Simulation summary

Compound	Space group	Theory	Computed VBM–CBM gap [eV]	experiment
BeICl	No. 24	DFT-HSE06	5.30	-
Te7O12F4	No. 5	DFT-HSE06	4.37	-
SrAl2Si2	No. 164	DFT-HSE06	0.00	-
YAgO2	No. 166	DFT-HSE06	3.83	-
Ge(NH3)F2	No. 8	HSE06+D3	4.72	-
Nb2MoAl	No. 131	DFT-r2SCAN	0.00	-
chalcopyrite copper iron sulfide	-	DFT-HSE06	1.58	band gap = 0.53 eV
Sr3Mg3CuHg2	No. 189	DFT-r2SCAN	0.00	-